Calculated properties

* Mo$_{2}$O$_{4}$(P$_{2}$O$_{7}$) (Pnma): HSE06 theoretical least direct gap 4.31 eV, theoretical band gap with spin-orbit coupling 4.22 eV
* KAuPSe$_{2}$S (C2/m): r2SCAN+rVV10 theoretical least direct gap 1.45 eV, theoretical band gap with spin-orbit coupling 1.29 eV
* Na$_{4}$SnGe$_{2}$S$_{6}$ (C2): r²SCAN theoretical least direct gap 2.28 eV, theoretical band gap with spin-orbit coupling 2.14 eV; vs observed: Na4SnGe2S6 (monoclinic): band gap 2.06 eV
* C$_{6}$H$_{4}$Br$_{2}$O$_{2}$S (Cc): HSE06 theoretical least direct gap 4.10 eV, theoretical band gap with spin-orbit coupling 3.99 eV
* Rb$_{3}$NpGe$_{2}$O$_{8}$ (C2/m): r2SCAN+U theoretical least direct gap 1.77 eV, theoretical band gap with spin-orbit coupling 1.48 eV
* NaOH·4H2O (C2): HSE06 theoretical least direct gap 6.65 eV, theoretical band gap with spin-orbit coupling 6.47 eV
* LaNbO$_{4}$ (Cmc2$_{1}$): HSE06 theoretical least direct gap 4.62 eV, theoretical band gap with spin-orbit coupling 4.41 eV; vs observed: LaNbO4 (C2/c): optical gap 4.35 eV (from a fit that allows for excitons, at an unstated temperature, by diffuse reflectance, on a powder); LaNbO4 (monoclinic fergusonite, C2/c): band gap 4.35 eV (powder, UV-vis diffuse reflectance)
* C$_{18}$H$_{16}$N$_{2}$ (P-1): HSE06 theoretical least direct gap 3.09 eV, theoretical band gap with spin-orbit coupling 2.88 eV
* HfO$_{2}$ (C2/m): HSE06 theoretical least direct gap 6.90 eV, theoretical band gap with spin-orbit coupling 6.58 eV, theoretical least direct gap with spin-orbit coupling 6.89 eV; vs observed: HfO2 (monoclinic, P21/c): smallest direct gap 5.61 eV (powder, 300 K, diffuse reflectance); HfO2 (phase not stated): band gap 6.0 eV (gate dielectric)
* CsWO$_{2}$F$_{3}$ (Imma): HSE06 theoretical least direct gap 5.81 eV, theoretical band gap with spin-orbit coupling 5.64 eV, theoretical least direct gap with spin-orbit coupling 5.67 eV
* Tl$_{3}$SCl (C2/m): HSE06 theoretical least direct gap 1.50 eV, theoretical band gap with spin-orbit coupling 0.50 eV, theoretical least direct gap with spin-orbit coupling 1.30 eV
* NaLiMn$_{2}$F$_{6}$ (R3): HSE06 theoretical least direct gap 5.36 eV